Crystal	Symmetry	Case	experimental value	Functional	Remark	Result
ScAs$_{3}$S$_{6}$	P2$_{1}$/m, No. 11	Sb-on-As substitution (site 3 of 3), 1 in 12	-	SCAN+rVV10	doubtful: it includes the strain energy of another functional's geometry	ΔE$_{sub}$ -0.24 eV
ScAgO$_{2}$	P6$_{3}$/mmc, No. 194	-	ScAgO2 (R-3m): optical gap = 3.8 eV (powder, diffuse reflectance)	DFT (r2SCAN)	-	calculated bandgap energy 2.56 eV
MgV$_{4}$O$_{8}$	Pm, No. 6	neutral O-site vacancy (site 5 of 8), 26-atom cell, from the pure elements	-	DFT (PBEsol)	-	energy of formation 5.45 eV
MoW$_{5}$S$_{3}$Te$_{9}$	P3, No. 143	close pair	-	optPBE-vdW	doubtful: it includes the strain energy of another functional's geometry	pair interaction energy (negative = attractive) 0.008 eV
Ti$_{2}$Mo$_{3}$Si$_{3}$(100) surface	Ibam, No. 72	9.6 Å film	-	DFT-LDA	doubtful: it includes the strain energy of another functional's geometry	surface energy γ 3.07 J m-2
MgIr$_{3}$	I4/mmm, No. 139	neutral Ir-site vacancy (site 1 of 2), 32-atom cell	-	HSEsol	-	N(E) within ~0.4 eV of E$_{F}$ 0.584 states/eV per atom
Ba$_{2}$MgS$_{2}$I$_{2}$(100) surface	I4/mmm, No. 139	5.0 Å film	-	r2SCAN+rVV10+SOC	-	EA 2.35 eV
Li$_{2}$BaMg$_{2}$Si$_{2}$	R$\bar{3}$m, No. 166	Au-on-Li substitution, 1 in 14	-	BEEF-vdW	doubtful: it includes the strain energy of another functional's geometry	ΔE$_{sub}$ -0.33 eV
CsRb$_{4}$Br$_{5}$(110) surface	I4/mmm, No. 139	6.9 Å film	-	DFT (r2SCAN)	-	calculated bandgap energy 4.91 eV
KCrTe$_{2}$	R$\bar{3}$m, No. 166	-	-	rMS-RPBEl	-	net magnetization 0.75 μB per atom
MnPSe4	C2/m	sheet, 1 layer	-	PBEsol+DMFT	-	maximum long-time d-shell magnetic moment in the paramagnetic phase 2.656 μ_B; largest instantaneous d-shell magnetic moment 3.002 μ_B
ZnWO$_{4}$	P2/c, No. 13	S-on-O substitution (2-fold site), 1 in 16	-	WC	doubtful: it includes the strain energy of another functional's geometry	ΔE$_{sub}$ 4.00 eV
VW8	I4/mmm	(100) surface, 9.4 Å film	-	hybrid DFT (HSE06)	-	N(E) within ~0.2 eV of E$_{F}$ 0.556 states/eV per atom
Hg$_{3}$ZnTe$_{4}$	I$\bar{4}$2m, No. 121	Cd-on-Hg substitution (site 1 of 2), 1 in 12	-	r2SCAN50	-	calculated largest spacing between adjacent energy levels near the Fermi level 2.549 eV; calculated gap between the highest occupied and lowest unoccupied levels 2.549 eV
YSc$_{2}$Cu	-	(110) surface slab, about 8 Å thick (on the ordered crystal's own axes), with Hf for the outermost Sc	-	hybrid DFT (HSE06)	doubtful	vacuum work function 3.55 eV
ZnGa$_{5}$O$_{8}$	I$\bar{4}$m2, No. 119	neutral Ga-site vacancy (6-fold site), 28-atom cell	-	DFT (PBEsol)	doubtful: it relaxed to a cell whose proportions differ from the given one's by over 8%	N(E) within ~0.4 eV of E$_{F}$ 0.339 states/eV per atom
Cu$_{2}$HgBr$_{3}$I	P1, No. 1	neutral Cu-site vacancy (site 1 of 2), 35-atom cell	-	DFT (r2SCAN)	-	mean outward relaxation of the nearest neighbours around the defect -0.001 angstrom; displacement d$_{max}$ of the most displaced host atom 0.252 angstrom
Ca2Ag	P-62m	-	-	DFT (r2SCAN)	-	lattice parameter along the a axis 8.267 angstrom; length of lattice vector c 4.667 angstrom; mass density 3.391 g cm⁻³; average nearest-neighbor distance 3.207 angstrom; mean separation ⟨d⟩ between calcium and its 4 closest neighbors 3.274 angstrom
Fe$_{5}$CoPt$_{4}$(110) surface	Pmmm, No. 47	4.3 Å film	-	DFT (PBEsol)	-	vacuum work function 4.92 eV
BaSrNiSbO$_{6}$	F$\bar{4}$3m, No. 216	-	-	PET-OMAD-S (machine-learned potential)	-	VRH shear modulus G 85.05 GPa; modulus of elasticity (Hill average) 214.5 GPa; maximum zone-centre phonon frequency ω$_{max}$ of the modelled cell 627.1 cm-1; isotropic Poisson ratio (VRH) 0.261; longitudinal wave speed c$_{L}$ in a polycrystal 6.264 km/s; transverse elastic wave velocity in the polycrystal 3.562 km/s
Ba2InGa3	Fmmm	neutral In-on-Ga antisite (site 1 of 2), 24-atom cell, from the pure elements	-	r2SCAN+D3(BJ)	-	energy of formation 0.07 eV
V$_{3}$Cr$_{5}$	Cmmm, No. 65	Nb-on-vanadium substitution (site 1 of 2), 1 in 12	-	DFT (r2SCAN)	-	N(E) within ~0.4 eV of E$_{F}$ 0.758 states/eV per atom
PtPd3Ni4Si8	Pm	Co substituting for Ni (10-fold site), 1 in 8	-	DFT (r2SCAN)	-	N(E) within ~0.4 eV of E$_{F}$ 0.260 states/eV per atom
AuGa	Pnma, No. 62	Pt-on-Au substitution, 1 in 16	-	hybrid DFT (HSE06)	-	N(E) within ~0.4 eV of E$_{F}$ 0.216 states/eV per atom